## SiO$_{2}$ (Imma, orthorhombic), +0.8% biaxial strain in the (100) plane
DFT-r2SCAN results
remark: without LO-TO splitting
ω$_{max}$(Γ): 1241 cm^-1
lab value: unstrained SiO2 (rutile (stishovite), P42/mnm): highest zone-centre phonon = 967 cm⁻¹ (Raman scattering)

## β-MoGe2 (I4/mmm), +1% biaxial strain in the (001) plane, other dimensions held
CHGNet 0.3.0 (machine-learned potential) results
remark: without LO-TO splitting
ω$_{max}$(Γ): 181 cm^-1

## α-TiNBr (Pmmn), +1.5% biaxial strain in the (001) plane, other dimensions held
DFT (LDA) results
remark: without LO-TO splitting
ω$_{max}$(Γ): 634 cm^-1

## PbLi (Fd$\bar{3}$m, cubic)
DFT-r2SCAN results
remark: without LO-TO splitting
ω$_{max}$(Γ): 201 cm^-1